Calculated properties

| formula | symmetry | system | method | atomic volume [A^3/atom] | experiment |
|---|---|---|---|---|---|
| CaBi2O6 | P-31m, #162 | - | r2SCAN | 14.8 | - |
| SC16 GaAs | Pa-3 | -3% uniaxial strain along [111] | GFN1-xTB (tight binding) | 21.8 | unstrained GaAs (F-43m): volume = 22.59 Å³/atom (diffraction) |
| orthorhombic CaTiO3 | Pnma | - | mBEEF | 11.3 | volume = 11.18 Å³/atom (298 K, diffraction) |
| ordered Mg0.5Zn0.5O | P3m1, #156 | -1.5% [11-20] uniaxial strain | rigid-ion Morse (force field) | 11.8 | - |